First-principles data

Q: What does SCAN give for Ba3 Cl1 O10 P3 in Pca2_1, orthorhombic?
A: The formation enthalpy is -2.98 eV/atom.

Task: estimate the r²SCAN result for Ag2GeS3 in Cmc21.
Answer: cohesive energy (E_c) 3.36 eV/atom

Q: What does RPBE give for spinel ZnFe2O4 (remark: the highest polar mode's)?
A: The transverse optical phonon frequency at the Γ point is 443 cm^-1.

Task: estimate the PBE result for ilmenite FeTiO3 in R-3.
Answer: magnetic moment per atom 0.80 μB per atom

Task: estimate the rev-vdW-DF2 result for cubic double perovskite Ba2MgWO6.
Answer: calculated band-gap energy 2.89 eV

Task: estimate the revPBE+D3 result for NZP-type RbTi2(PO4)3.
Answer: elastic constant C33 219 GPa, elastic constant C44 79.6 GPa and elastic constant C66 46.8 GPa

As measured, O7 Re2 (P212121) has a volume of 14.38 Å³/atom (diffraction).
Q: What does r2SCANh give for O7 Re2 in P2_12_12_1, orthorhombic?
A: The volume is 14.7 A^3/atom.

Q: What does LDA give for Cd2 O12 S3 Tl2 in P2_13, cubic?
A: The formation enthalpy is -1.60 eV/atom.

When HgIn2Se4 (I-4) is measured, the band gap is 1.58 eV (experimental column of Table 2).
Task: estimate the RPBE result for defect chalcopyrite HgIn2Se4.
Answer: calculated direct band gap 0.76 eV

In the lab, BeSe (F-43m) shows a = 5.13 Å (sphalerite).
Task: estimate the r²SCAN result for B3 BeSe.
Answer: lattice constant a 5.163 Å

In experiments on Cs2 Hg1 Se8 Sn3 (P212121), the volume is 33.20 Å³/atom (293 K, diffraction).
Q: What does r²SCAN give for Cs2 Hg1 Se8 Sn3 in P2_12_12_1, orthorhombic?
A: The volume is 35.4 A^3/atom.

In experiments on As2 Cd3 (I41/acd), the volume is 25.36 Å³/atom (100 K, diffraction).
Task: estimate the r2SCANh result for As2 Cd3 in I4_1/acd, tetragonal.
Answer: volume 25.9 A^3/atom